{"compound": "aluminum sulfide (Al2S3)", "space_group": "Cc, #9", "system": "iodine-on-sulfur substitution (site 3 of 3), 1 in 18", "method": "r2SCAN", "net spin moment of the cell [μB]": 1, "largest spin moment on one atom [μB]": 0.190}
{"compound": "In2AsN", "space_group": "P4/mmm, #123", "method": "PET-OMAD-S (machine-learned potential)", "energy of mixing from InN and InAs in the Fm-3m structure [meV/atom]": 448.8}
{"compound": "Co2Al", "space_group": "P-3m1, #164", "method": "LDA", "density of states within about 0.2 eV of the Fermi level [states/eV per atom]": 1.078, "spin polarisation near the Fermi level [%]": -53.11, "largest spin moment on one atom [μB]": 1.711}
{"compound": "Sr2MgWO6", "space_group": "I4/m", "method": "LDA", "volume [Å³/atom]": 12}
{"compound": "Li3TlTe2Se", "space_group": "P4/mmm", "method": "PBEsol", "formation energy [eV/atom]": -0.5}
{"compound": "yttrium oxide (Y2O3)", "space_group": "R-3c, #167", "method": "MACE-MPA-0+D3(BJ) (machine-learned potential)", "volume [Å³/atom]": 15, "experiment": "Y2O3 (Ia-3): volume = 14.90 Å³/atom (295 K, diffraction)"}
{"compound": "pyrochlore lanthanum dititanate", "space_group": "Fd-3m, #227", "method": "RPBE", "calculated widest gap near the Fermi level [eV]": 2.910, "calculated gap between filled and empty levels [eV]": 2.910, "experiment": "La2Ti2O7 (monoclinic perovskite, P21): band gap = 3.8 eV"}
{"compound": "ruthenium disulfide (RuS2)", "space_group": "Pnnm, #58", "system": "(0 0 1) facet, 19.8 Å film", "method": "r2SCAN", "mean distance to the nearest neighbour [Å]": 2.247, "distance between the film's outermost nuclei [Å]": 17.98, "shortest distance between two atoms [Å]": 2.152}
{"compound": "gallium(II) sulfide (GaS)", "space_group": "R-3m, #166", "system": "neutral interstitial sulfur, under +2.4% of biaxial strain in the (0001) plane, 52-atom cell, S-rich", "method": "PBE+D3(BJ)", "formation energy [eV]": 1.3}
{"compound": "Ba2OI2", "space_group": "Ibam, #72", "method": "PBE", "formation energy [eV/atom]": -2.3}
{"compound": "B2 FeRh", "space_group": "Pm-3m", "system": "(110) surface, 4.2 Å film", "method": "PW91", "remark": "doubtful: it includes the strain energy of another functional's geometry", "surface energy [J/m2]": 1.8}
{"compound": "TaAsCl", "space_group": "P-6m2, #187", "system": "tellurium-on-chlorine substitution, 1 in 8", "method": "LDA", "density of states within about 0.4 eV of the Fermi level [states/eV per atom]": 0.468}
{"compound": "Hg3In", "space_group": "Pmmn", "system": "(100) surface, 5.7 Å film", "method": "PBE", "remark": "doubtful", "density of states within about 0.2 eV of the Fermi level [states/eV per atom]": 0.337}
{"compound": "AgPt3Au2", "space_group": "C2, #5", "system": "(1 0 0) facet, 7.0 Å film", "method": "r2SCAN", "density of states within about 0.2 eV of the Fermi level [states/eV per atom]": 0.663}
{"compound": "SnSi5C4Ge2", "space_group": "P3m1, #156", "system": "boron-on-carbon substitution (site 4 of 4), 1 in 12", "method": "PET-OMat-S (machine-learned potential)", "substitution energy [eV]": -0.4}
{"compound": "ordered AlP0.2As0.8", "space_group": "I-4m2, #119", "method": "PET-MAD-S 1.6 (machine-learned potential)", "elastic constant C44 [GPa]": 53.83, "Poisson's ratio (Hill average)": 0.253, "Vickers hardness (empirical estimate) [GPa]": 6.226, "longitudinal speed of sound in a polycrystal [km/s]": 6.017, "transverse speed of sound in a polycrystal [km/s]": 3.459, "elastic Debye temperature [K]": 405.5}